At the PBEsol level, monoclinic CdSbP (C2, #5) (remark: doubtful: the gap is so narrow that the bands may be inverted) shows a hole mass (harmonic mean over directions) of 0.177 m_e.

At the optB86b-vdW level, orthorhombic MgAlInSe4 (Imma, #74) shows a mean electron mass of 0.34 electron masses.

At the r2SCAN level, hexagonal SrPtAs (P63/mmc, #194) shows a lattice constant a of 4.261 Å, a lattice constant c of 9.048 Å, a density of 8.348 g/cm³, a mean distance to the nearest neighbour of 2.754 Å and a shortest distance from Pt to another atom of 2.460 Å. In the lab, it shows a = 4.245, c = 8.951 Å (single crystal, 298 K, single-crystal X-ray diffraction).

At the HSE06 level, orthorhombic TlInS (Cmcm, #63) shows a volume of 29.1 Å³ per atom.